## Bi2GaS4I (#12), in the Bi2InS4I lattice
HLE17 results
remark: doubtful
hole mass (harmonic mean over directions): 1.046 m_e

## EuCu (#194)
optPBE-vdW results
volume: 27 Å³ per atom

## Pb3Ti2SnO9 (#8), uniaxial strain ε = -1.5% along [001]
HSEsol results
calculated band gap: 3.5 eV

## Sc5Sb4Se (I4/m)
PET-OMAD-S (machine-learned potential) results
elastic constant C44: 25.18 GPa
Poisson's ratio (Hill average): 0.258
longitudinal speed of sound in a polycrystal: 4.691 km/s
transverse speed of sound in a polycrystal: 2.679 km/s
elastic Debye temperature: 309.4 K

## In4Al2P5As (P3m1)
SevenNet-0+D3(BJ) (machine-learned potential) results
remark: without LO-TO splitting
top optical phonon: 408 cm⁻¹

## Cd4HgO5 (#87)
PBEsol results
volume: 13 Å³ per atom

## La2NiZnO6 (#12)
vdW-DF-cx results
mean electron mass: 1.18 electron masses

## TaVO4 (Pmc21)
HSE06 results
remark: doubtful
calculated band gap: 2.8 eV

## Ge2Sb2Se5 (P-3m1), P-3m1 order with 14% unlike pairs
r²SCAN+rVV10 results
density of states within about 0.4 eV of the Fermi level: 0.181 states/eV per atom
energy relative to the P-3m1 order with 29% unlike pairs: 17.96 meV/atom

## Sn7S5Se2 (C2/m)
r²SCAN results
mean distance from the Sn site to its 6 nearest neighbours: 2.936 Å

## Cu4IrNiAl6 (#99)
r²SCAN+rVV10 results
density of states within about 0.4 eV of the Fermi level: 0.237 states/eV per atom

## SnGe3SSe3 (#107)
r²SCAN results
energy of formation: -0.2 eV per atom

## Au9CuAg2 (Cmmm)
PBEsol results
energy of formation: 0.0 eV per atom

## ZrRh6Ga (#123)
PET-OMat-S (machine-learned potential) results
bulk modulus: 201 GPa

## SrAuP (#194)
PET-OMat-S (machine-learned potential) results
shear modulus (Hill average): 33.73 GPa
Young's modulus (Hill average): 86.22 GPa
elastic constant C11: 137.3 GPa
elastic constant C12: 56.18 GPa
elastic constant C13: 36.48 GPa
elastic constant C33: 79.29 GPa

## AuCuSe (#63), in the AuCuS lattice
SOGGA11 results
remark: doubtful: it relaxed to a cell whose proportions differ from the given one's by over 8%
density of states within about 0.2 eV of the Fermi level: 0.055 states/eV per atom

## SrMgAg2In2 (#164), biaxial ε∥ = -0.5%, (0001) plane
HSE12s results
volume: 25 Å³ per atom

## CoPt4 (#139), biaxial ε∥ = +1.6%, (001) plane
MACE-MPA-0 (machine-learned potential) results
volume: 15 Å³ per atom

## Cd2ZnSe2Te (#119)
AM05 results
energy of formation: -0.4 eV per atom

## Sn3Ge12Si (#160), biaxial ε∥ = -1.6%, (0001) plane
r²SCAN results
remark: doubtful
energy relative to the unstrained cell: 6.228 meV/atom

## Ba2IrO6 (#225), biaxial ε∥ = +4.5%, (110) plane
r²SCAN results
density: 6.506 g/cm³
mean distance to the nearest neighbour: 2.075 Å
strain normal to the (110) plane: -3.529 %

## TiFe5 (F-43m)
EAM (force field) results
volume: 13 Å³ per atom

## B-ditantalum pentoxide
GW (G₀W₀@r²SCAN) results
calculated smallest direct gap: 4.917 eV
expt.: Ta2O5 (Amm2): band gap 4.0 eV (powder, diffuse reflectance)

## Ta4Re3 (#139)
PET-OMat-S (machine-learned potential) results
shear modulus (Hill average): 132.7 GPa
Young's modulus (Hill average): 340.6 GPa
elastic constant C11: 456.9 GPa
elastic constant C12: 168.3 GPa
elastic constant C13: 170.9 GPa
elastic constant C33: 429.7 GPa